Within r2SCAN+rVV10, Gd5Sb3 (P63/mcm, no. 193) is found to have an E_form of -1.12 eV atom⁻¹. In the lab, Gd5Sb3 (P63/mcm) shows a formation enthalpy of -880 kJ/mol (powder, 300 K, calorimetry).
Hf3MnNi12 (P4/mmm, no. 123) was studied in DFT-r2SCAN, where its E_form equals -0.39 eV atom⁻¹.